First-principles data

| compound | space group | system | method | volume [Å³ per atom] | measured |
|---|---|---|---|---|---|
| Cd2HgZnSeS3 | Pmm2, no. 25 | - | PBEsol | 24.2 | - |
| Ti4Co2AlGa5 | I4mm | - | PET-OMat-S (machine-learned potential) | 14.5 | - |
| Zr2Ga | P63/mmc, no. 194 | - | r2SCAN+D3(BJ) | 19.6 | Zr2Ga (I4/mcm): volume = 20.39 Å³/atom (diffraction) |
| cadmium oxide (CdO) | Fm-3m, no. 225 | under biaxial strain of -2.25% in the (110) plane | PBEsol | 12.6 | unstrained CdO (Fm-3m): volume = 12.94 Å³/atom (diffraction) |
| Pd2PtSn | P4/mmm, no. 123 | under biaxial strain of -4.5% in the (001) plane | HISS | 15.2 | - |
| AlB3As4 | R3m | at 10 GPa | GFN1-xTB (tight binding) | 14.0 | - |
| Bi2O2S | Pnnm | at 4 GPa | AM05 | 16.7 | - |
| Ba2MgCrO6 | Fm-3m | - | r2SCAN | 12.5 | - |